compound  space group  system  functional  remark  result  expt.
CrPdNi4  F-43m, no. 216  on the lattice of WPdNi4  MS-PBEl  -  density of states within about 0.2 eV of the Fermi energy 1.614 states/eV per atom; degree of spin polarisation around EF 18.20 %; maximum local spin moment 3.206 μ_B  -
In3NAsSb  P3m1, no. 156  +1% uniaxial strain along [1-100], other dimensions held  DFT (PBEsol)  -  density of states within about 0.2 eV of the Fermi energy 0.186 states/eV per atom; bulk resistivity × MFP, directional mean 66.51 10⁻¹⁶ Ω m²; strain energy 0.531 meV/atom; uniaxial normal stress (compression negative) 0.714 GPa  -
RuNi  P-3m1, no. 164  -  DFT (r2SCAN)  -  density of states within about 0.2 eV of the Fermi energy 1.330 states/eV per atom; mean magnitude of the group velocity on the Fermi surface 2.910 10⁵ m/s; isotropically averaged Drude plasma energy 6.005 eV; Drude ħω_p (ab-plane component) 5.931 eV; c-axis Drude plasma frequency 6.151 eV; bulk resistivity × MFP, directional mean 5.662 10⁻¹⁶ Ω m²  -
Au2Si  Cmcm, no. 63  -  TM  doubtful: it relaxed to a cell whose proportions differ from the given one's by over 8%  density of states within about 0.2 eV of the Fermi energy 0.261 states/eV per atom; total-energy difference E − E_Fm-3m 45.76 meV/atom  -
NiPd3Co4  C222, no. 21  -  optPBE-vdW  -  density of states within about 0.2 eV of the Fermi energy 1.193 states/eV per atom; degree of spin polarisation around EF -74.21 %; maximum local spin moment 1.872 μ_B  -
FeAl  Pm-3m  -  rSCAN  -  density of states within about 0.2 eV of the Fermi energy 1.065 states/eV per atom; mean magnitude of the group velocity on the Fermi surface 3.072 10⁵ m/s; degree of spin polarisation around EF -82.81 %; maximum local spin moment 0.875 μ_B  ordered moment = 0 μB (for Fe)
PtTe  P4_2/mmc, no. 131  -  DFT (LDA)  -  density of states within about 0.2 eV of the Fermi energy 0.119 states/eV per atom  -
HfNbN  Cmmm  -  DFT (PBEsol)  -  density of states within about 0.2 eV of the Fermi energy 0.540 states/eV per atom; isotropically averaged Drude plasma energy 4.674 eV; bulk resistivity × MFP, directional mean 11.29 10⁻¹⁶ Ω m²  -
NbAl5  Amm2, no. 38  -  WC  -  density of states within about 0.2 eV of the Fermi energy 0.389 states/eV per atom  -
VCr2  I4/mmm, no. 139  -  r2SCAN+SOC  -  density of states within about 0.2 eV of the Fermi energy 0.492 states/eV per atom  -
NbCu4  I4/m, no. 87  -  DFT (r2SCAN)  -  density of states within about 0.2 eV of the Fermi energy 0.613 states/eV per atom  -
Zr2Sn  I4/mmm  -  PBEsol+SOC  -  density of states within about 0.2 eV of the Fermi energy 0.812 states/eV per atom  -
ScSnTe  P4/nmm  -  DFT (PBEsol)  -  density of states within about 0.2 eV of the Fermi energy 0.501 states/eV per atom; Hill-averaged shear modulus GH 39.48 GPa; aggregate Young's modulus Y (VRH) 99.23 GPa; c11 126.6 GPa; c12 60.24 GPa; c13 31.11 GPa  -
RuNiAl2  Fm-3m, no. 225  -  DFT (r2SCAN)  -  density of states within about 0.2 eV of the Fermi energy 0.389 states/eV per atom; mean magnitude of the group velocity on the Fermi surface 4.408 10⁵ m/s; Hill-averaged shear modulus GH 99.97 GPa; aggregate Young's modulus Y (VRH) 257.1 GPa; c11 291.5 GPa; c12 154.2 GPa  -
Zr2SSeTe2  P3m1  -1% uniaxial strain along [11-20]  HSE06+D3(BJ)  -  density of states within about 0.2 eV of the Fermi energy 0.128 states/eV per atom; strain energy 0.765 meV/atom; uniaxial normal stress (compression negative) -0.943 GPa  -
TiRuAl  Cmcm, no. 63  -  AM05  -  density of states within about 0.2 eV of the Fermi energy 0.645 states/eV per atom  -
YRuSi  P4/nmm  -  DFT (LDA)  -  density of states within about 0.2 eV of the Fermi energy 0.689 states/eV per atom  -
rutile MoO2  P42/mnm  -  TM  -  density of states within about 0.2 eV of the Fermi energy 0.232 states/eV per atom; degree of spin polarisation around EF 92.91 %; maximum local spin moment 1.806 μ_B  -
Co4Pt  Immm, no. 71  -  WC  -  density of states within about 0.2 eV of the Fermi energy 1.117 states/eV per atom; degree of spin polarisation around EF -68.33 %; maximum local spin moment 1.762 μ_B  -
Fe2CoIr6  P-31m, no. 162  +3% biaxial strain in the (0001) plane  DFT (r2SCAN)  -  density of states within about 0.2 eV of the Fermi energy 0.816 states/eV per atom; degree of spin polarisation around EF 0.05 %; maximum local spin moment 3.206 μ_B; strain energy 45.30 meV/atom; ⟨σ∥⟩ (tension positive) 16.53 GPa  -
HfRuNiSi2  I-4m2, no. 119  -  DFT (PBEsol)  -  density of states within about 0.2 eV of the Fermi energy 0.454 states/eV per atom; Hill-averaged shear modulus GH 95.16 GPa; aggregate Young's modulus Y (VRH) 246.8 GPa; c11 295.1 GPa; c12 155.8 GPa; c13 143.8 GPa  -
Ti3NbNi2  P4/mmm, no. 123  -  PBEsol+SOC  -  density of states within about 0.2 eV of the Fermi energy 1.291 states/eV per atom  -
Ru2NiAl3  Cmmm  -  hybrid DFT (HSE06)  -  density of states within about 0.2 eV of the Fermi energy 0.173 states/eV per atom  -
Zr2SSe2Te  Cm, no. 8  -1.5% uniaxial strain along [010]  r2SCAN+D3(BJ)-ATM  -  density of states within about 0.2 eV of the Fermi energy 0.079 states/eV per atom; strain energy 2.003 meV/atom; uniaxial normal stress (compression negative) -1.475 GPa  -